First-principles data

Ni2Hf2Ti3O12 (nickel hafnium titanium oxide) (Pc) | r2SCAN+U | bulk modulus: 193 GPa
Cu4HfO4 (copper hafnium oxide) (P2_1/c) | r2SCAN meta-GGA | volume: 13 Å³/atom
Co8Pd intermetallic (I4/mmm) | r2SCAN meta-GGA | shear modulus: 97 GPa | Young's modulus: 250 GPa
antiperovskite Mg3SbN, (110) facet | r2SCAN meta-GGA | surface energy: 1.1 J/m2
Dy2MgS4 (Fd-3m) | r2SCAN meta-GGA | volume: 25 Å³/atom
MgSc2O4 (magnesium scandium oxide) (Cmc2_1) | r2SCAN meta-GGA | bulk modulus: 176 GPa
TaCr2C2P (P63/mmc) | DFT (PBEsol) | formation energy: -0.4 eV/atom
Ge3SiTe5 (I4/mcm) | r2SCAN+rVV10 | formation energy: 0.2 eV/atom
NiTi2Te5 (nickel titanium telluride) (P-3m1) | r2SCAN+rVV10 | volume: 26 Å³/atom
Cu2Se (P4212) | r2SCAN+rVV10 | mass that the first step takes up as O2: 3.9 %
K2MgSn intermetallic (P6_3/mmc) | r2SCAN meta-GGA | net magnetic moment: 0.0 μB/atom
MoSe (C2/m), no spin | r2SCAN+rVV10 | theoretical band gap: 0.0 eV
TaCr2Al intermetallic (Fm-3m) | r2SCAN meta-GGA | density: 8.95 g/cm³ | cohesive energy: 4.72 eV/atom | states at Fermi level: 0.40 per eV per atom
Co7H (cobalt hydride) (R-3m), (0001) facet | r2SCAN meta-GGA | surface energy: 1.1 J/m2
MnSnO4 (manganese tin oxide) (Pbcn) | the learned potential PET-OMATPES, at its own relaxed structure and not DFT's | volume in a learned potential, at its own relaxed structure: 10.53 Å³ per atom | formation energy in a learned potential, at its own relaxed structures: -1.855 eV per atom | energy above rivals in a learned potential, at its own relaxed structures: 77 meV per atom
CrNb6O7 (R-3) | r2SCAN meta-GGA | formation energy: -2.1 eV/atom
Bi2NiS5 (P-1) | r2SCAN+rVV10 | net magnetic moment: 0.1 μB/atom
KClO3 (P3m1) | DD-RSH-CAM | theoretical band gap: 8.4 eV; vs experimental value: KClO3 (P21/m): band gap 8.0 eV (reflection and photoemission yield spectra)
Cu5Si2S (C2/m) | r2SCAN meta-GGA | formation energy: -0.1 eV/atom
Co4Sn intermetallic (R-3m) | r2SCAN meta-GGA | net magnetic moment: 1.4 μB/atom
Co2PdS4 (cobalt palladium sulfide) (Imma) | r2SCAN meta-GGA | formation energy: -0.4 eV/atom
Sr3NiPt5 intermetallic (R-3m) | r2SCAN meta-GGA (remark: the magnetic order is undecided) | net magnetic moment: 0.1 μB/atom
Zn2O (zinc oxide) (I-4m2) | r2SCAN meta-GGA | net magnetic moment: 0.0 μB/atom
CsFeO2 (cesium iron oxide) (Pnma), (100) facet | r2SCAN+U | surface energy: 0.8 J/m2